At the GGA-PBEsol level, a VTiGe2Si2(110) slab (F222) (film thickness 10.3 Å) shows a computed band gap of 0.00 eV. At the GGA-PBEsol level, an In3As2Sb(100) slab (I-4m2) (film thickness 6.6 Å) shows a mean distance to the nearest neighbour of 2.669 Å, a distance between the film's outermost nuclei of 5.165 Å and a shortest distance between two atoms of 2.630 Å. According to GGA-PBE, a CuAu-type NiPt(110) slab (film thickness 9.5 Å) (remark: doubtful: it includes the strain energy of another functional's geometry) has a surface energy of 2.31 J/m². According to SevenNet-0+D3(BJ) (machine-learned potential), rock salt NaF (Fm-3m) has a volume of 12.4 Å³ per atom. Measurements on it find a volume of 12.44 Å³/atom (303 K, diffraction). According to r2SCAN meta-GGA, Cl at the C position (ClC) in Hf3CN2 (C2/m) (1 of 5 replaced) has a lattice constant a of 5.652 Å, a lattice constant b of 9.743 Å, a lattice constant c of 3.266 Å, a mean distance from the doped site to its 6 nearest neighbours of 2.531 Å and a change in volume per atom of 2.724 %. At the DFT-LDA level, a ZnAsS(010) slab (Pnma) (film thickness 7.4 Å) (remark: doubtful: it includes the strain energy of another functional's geometry) shows a surface energy of 0.60 J/m². At the DFT-LDA level, a two-dimensional crystal of InS (P-6m2) (2 ML) shows a cleavage energy of 0.19 J/m². According to optB86b-vdW, anti-NiAs-type NbN has a density of states within about 0.2 eV of the Fermi level of 0.203 states/eV per atom and a mean Fermi velocity of 4.470 10⁵ m/s. At the GGA-PBE level, an ordered Cd0.4Hg0.6Se0.4Te0.6(100) slab (Imm2) (film thickness 9.0 Å) shows an ionization potential of 5.02 eV. According to LAK, a LiAg2Cl2Br(11-20) slab (P3m1) (film thickness 5.8 Å) has an electron affinity of 4.03 eV. At the MACE-MPA-0 (machine-learned potential) level, Ga2In4As3P3 (P1) shows a volume of 26.0 Å³ per atom. According to HSE06 hybrid DFT, Pb3ZrTi2O9 (Pmm2) has a computed widest gap near the Fermi level of 3.298 eV and a computed gap between filled and empty levels of 3.298 eV. According to vdW-DF2, ordered NbW0.5Mo0.5S4 (Pmm2) (remark: doubtful) has a density of states within about 0.4 eV of the Fermi level of 0.454 states/eV per atom. At the GGA-PBEsol level, Ge4SnSiN8 (Pm) shows a volume of 12.7 Å³ per atom. At the DFT-LDA level, a neutral O-site vacancy (VO) in α-cristobalite SiO2 (Si-rich environment, 24 atoms per supercell) (remark: doubtful: the cell isn't fully relaxed) shows a formation energy of 0.93 eV. At the GGA-PBE level, the (100) surface of In3Ga2As5 (I-4m2) (8.5 Å film) shows an electron affinity of 4.06 eV. According to r2SCAN+D3(BJ), a two-dimensional crystal of O1-CoO2 (2 ML) has a density of states within about 0.2 eV of the Fermi level of 0.653 states/eV per atom, a spin polarisation near the Fermi level of -98.72 % and a largest spin moment on one atom of 0.720 μB. According to HSE06@PBE, a two-dimensional crystal of 4H-SnSe2 (2 ML) has a computed band gap of 1.19 eV. Measurements on SnSe2 (P-3m1) find a band gap of 1.03 eV (n-type). At the PET-MAD-S 1.6 (machine-learned potential) level, TiNaAsCl (R3m) shows a shear modulus (Hill average) of 21.23 GPa, a Young's modulus (Hill average) of 54.06 GPa, an elastic constant C11 of 68.06 GPa, an elastic constant C12 of 19.75 GPa, an elastic constant C13 of 25.28 GPa and an elastic constant C33 of 83.72 GPa. At the r2SCAN meta-GGA level, an ordered Sc0.5Al0.5N(110) slab (P4/mmm) (film thickness 10.7 Å) shows a surface energy of 1.11 J/m². According to GGA-PBE, a Co2PBr(11-20) slab (P-6m2) (film thickness 6.5 Å) has a work function of 5.18 eV. According to AM05, PdAg3 (Pm-3m) has a mean Fermi velocity of 8.797 10⁵ m/s. According to WC, a neutral Zn vacancy (site 2 of 4) in Cd2Zn4Se3Te3 (P3m1) (36-atom cell, from the pure elements) (remark: doubtful: it includes the strain energy of another functional's geometry) has a formation energy of 1.96 eV. According to DFT-LDA, a neutral N-site vacancy (VN) (site 4 of 8) in SnGeSiN4 (Pm) (28-atom cell, chemical potentials of the pure elements) (remark: doubtful: it includes the strain energy of another functional's geometry) has a formation energy of 5.58 eV.